{"formula": "Sr3PbS4", "sg": "Pm-3m", "xc": "r2SCAN+rVV10, averaged at 300 K", "average effective mass of holes [m_0]": 0.19}
{"formula": "TiMoSi4", "sg": "P4/mmm", "xc": "DFT-r2SCAN", "mass density [g/cc]": 5.19, "decomposition energy ΔEd (compound minus competing phases) [meV atom⁻¹]": 102, "cohesive energy per atom [eV per atom]": 5.24, "density of states at the Fermi level [per eV per atom]": 0.29}
{"formula": "Zr3Nb2MoO", "sg": "Fd-3m", "xc": "DFT-PBEsol", "mass density [g/cc]": 7.98, "decomposition energy ΔEd (compound minus competing phases) [meV atom⁻¹]": 36, "density of states at the Fermi level [per eV per atom]": 0.91}
{"formula": "I2 Sr1 Te3 Y3", "sg": "P3m1", "xc": "r2SCAN+rVV10", "bulk modulus B [GPa]": 31}
{"formula": "vacancy-ordered double perovskite Cs2TeBr6", "sg": "Fm-3m", "xc": "r2SCAN+rVV10", "volume per atom [Å^3/atom]": 35.6, "measured": "volume 35.85 Å³/atom (diffraction)"}
{"formula": "Cr4Ti5GeO18", "sg": "P1", "xc": "HSEsol", "volume per atom [Å^3/atom]": 9.8}
{"formula": "As1 Cu1 Se1 Te1", "sg": "Pnma", "case": "temperature: 600, bands: hse06, carriers: electrons, doping: 19", "xc": "perturbation theory (r2SCAN)", "ε∞ used in AMSET": 17.4}
{"formula": "S5 Sb2", "sg": "P21", "xc": "DFT-r2SCAN", "r2SCAN electronic dielectric constant": 6.16}
{"formula": "Al1 Bi1 Ca1 O6 Ti1", "sg": "Pc", "xc": "r2SCANh", "magnetic moment [Bohr magnetons per atom]": 0.00}
{"formula": "Al4 C4 Ge1", "sg": "P63mc", "xc": "DFT-r2SCAN", "G [GPa]": 117, "Young's modulus of elasticity [GPa]": 281}
{"formula": "As2 Bi2 Cs5 In2 Rb1", "sg": "Cm", "xc": "r2SCAN+rVV10", "bulk modulus B [GPa]": 14}
{"formula": "palladium gold hydride PdAu3H", "sg": "P4/nmm", "xc": "The DFT code's r2SCAN, for its lowest face", "E_surf [J/m2]": 0.87, "work function Φ [eV]": 5.18}
{"formula": "lithium copper bismuth telluride LiCu3Bi8Te2", "sg": "P3m1", "xc": "r2SCAN+rVV10", "magnetic moment [Bohr magnetons per atom]": 0.00}
{"formula": "mercury beryllium telluride HgBe4Te5", "sg": "I-4m2", "case": "temperature: 300", "xc": "DFT-r2SCAN", "lattice contribution to the c-axis thermal conductivity at 300 K from Boltzmann transport theory at the r2SCAN level [W m-1 K-1]": 1.40}
{"formula": "Al1 S3 Si1", "sg": "P-31m", "xc": "r2SCAN+rVV10", "volume per atom [Å^3/atom]": 19.6}
{"formula": "lanthanum protactinium oxide LaPaO4", "sg": "R-3m", "case": "temperature: 300", "xc": "DFT-r2SCAN", "LTC in the direction of easiest heat flow at 300 K from the phonon Boltzmann equation at the r2SCAN level [W m-1 K-1]": 9.69, "Tr(κL)/3 of the isotopically pure material at 300 K (BTE, r2SCAN functional) [W m-1 K-1]": 9.35, "four-phonon contribution to the total scattering rate of heat-carrying phonons at 300 K (BTE, r2SCAN) [%]": 3.4, "mean free path above which phonons carry half of the heat at 300 K (Boltzmann transport, r²SCAN) [nm]": 27.3, "r2SCAN-BTE κl ∥ a at 300 K [W m-1 K-1]": 9.17, "lattice contribution to the thermal conductivity along b at 300 K (Boltzmann transport, r2SCAN meta-GGA) [W m-1 K-1]": 9.17}
{"formula": "vanadium ruthenium boride VRuB4", "sg": "Pmmn", "xc": "DFT-r2SCAN", "volume per atom [Å^3/atom]": 8.7}
{"formula": "magnesium cobalt chromium oxide MgCoCrO4", "sg": "Imma", "case": "temperature: 300", "xc": "r2SCAN+U", "remark": "without scattering by spins", "r2SCAN+U Boltzmann-transport lattice thermal conductivity κl along the highest-κ direction at 300 K [W m-1 K-1]": 55.04, "average lattice thermal conductivity of the isotopically pure crystal at 300 K (BTE, r2SCAN+U) [W m-1 K-1]": 54.31, "κL along a at 300 K (BTE, r2SCAN+U) [W m-1 K-1]": 52.58, "b-axis lattice thermal conductivity κl at T = 300 K from Boltzmann transport theory at the r²SCAN+U level [W m-1 K-1]": 52.83, "κph ∥ c (300 K, BTE, r2SCAN with Hubbard U) [W m-1 K-1]": 55.04}
{"formula": "intermetallic AuHgCd2(110) surface", "sg": "I4/mmm", "xc": "DFT-r2SCAN", "work function Φ [eV]": 4.04}
{"formula": "Ag1 In1 Se1 Te1", "sg": "I212121", "case": "temperature: 900, bands: hse06, carriers: holes, doping: 19", "xc": "phonons at Γ and the response to a field (r2SCAN)", "total (electronic + ionic) dielectric constant passed to AMSET": 12.1, "effective PO phonon energy ħω_PO [meV]": 21}
{"formula": "scandium titanium oxide Sc2Ti2O7", "sg": "C2/m", "xc": "DFT-r2SCAN", "r2SCAN-BTE κl ∥ a at 300 K [W m-1 K-1]": 7.58, "lattice contribution to the thermal conductivity along b at 300 K (Boltzmann transport, r2SCAN meta-GGA) [W m-1 K-1]": 6.42, "lattice contribution to the c-axis thermal conductivity at 300 K from Boltzmann transport theory at the r2SCAN level [W m-1 K-1]": 6.62, "mean free path above which phonons carry half of the heat at 300 K (Boltzmann transport, r²SCAN) [nm]": 42.9, "Tr(κL)/3 of the isotopically pure material at 300 K (BTE, r2SCAN functional) [W m-1 K-1]": 6.88, "four-phonon contribution to the total scattering rate of heat-carrying phonons at 300 K (BTE, r2SCAN) [%]": 13.0}
{"formula": "strontium bismuth iodide Sr2BiI", "sg": "R-3m", "xc": "r2SCAN+rVV10", "E_f [eV per atom]": -1.47}
{"formula": "intermetallic NaZn13", "sg": "Fm-3c", "xc": "DFT-r2SCAN", "magnetic moment [Bohr magnetons per atom]": 0.00}
{"formula": "Y5Pd2Bi", "sg": "I4/mcm", "xc": "DFT-r2SCAN", "volume per atom [Å^3/atom]": 26.3}
{"formula": "Ba2 O6 Sb1 Sn1", "sg": "P4/mmm", "case": "spin polarization neglected", "xc": "DFT-r2SCAN", "volume per atom [Å^3/atom]": 14.7}
{"formula": "tin arsenide Sn2As5", "sg": "P-1", "xc": "Boltzmann equation in r2SCAN", "remark": "without scattering by electrons; metallic, and in good metals electrons carry most of the heat; the lattice part leaves out scattering by electrons, so may be too high", "maximum-to-minimum directional phonon thermal conductivity ratio at 300 K from the r²SCAN functional": 3.5, "κ_lat along the lowest-conductivity axis (T = 300 K, r²SCAN) [W m-1 K-1]": 1.04, "orientation-averaged phonon thermal conductivity at 300 K from r²SCAN Boltzmann transport calculations [W m-1 K-1]": 2.64}
{"formula": "zinc bismuth antimonide ZnBiSb", "sg": "P41212", "xc": "DFT-r2SCAN", "G [GPa]": 20, "Young's modulus of elasticity [GPa]": 51}
{"formula": "YNbO2(SeO3)2", "sg": "Cmce", "xc": "DFT-r2SCAN", "remark": "without LO-TO splitting", "highest Γ-point phonon frequency [cm-1]": 951}
{"formula": "SrNi2P2", "sg": "I4/mmm", "case": "(103) surface, no spin", "xc": "DFT-r2SCAN", "work function Φ [eV]": 3.79}
{"formula": "hafnium beryllium silicide Hf2BeSi", "sg": "Amm2", "xc": "DFT-r2SCAN", "magnetic moment [Bohr magnetons per atom]": 0.00}
{"formula": "gamma-MnS", "xc": "r2SCAN+rVV10", "G [GPa]": 17, "Young's modulus of elasticity [GPa]": 45}
{"formula": "NaBiFeTaO6", "sg": "R3", "xc": "r2SCAN+U", "mass density [g/cc]": 7.61, "decomposition energy ΔEd (compound minus competing phases) [meV atom⁻¹]": 46}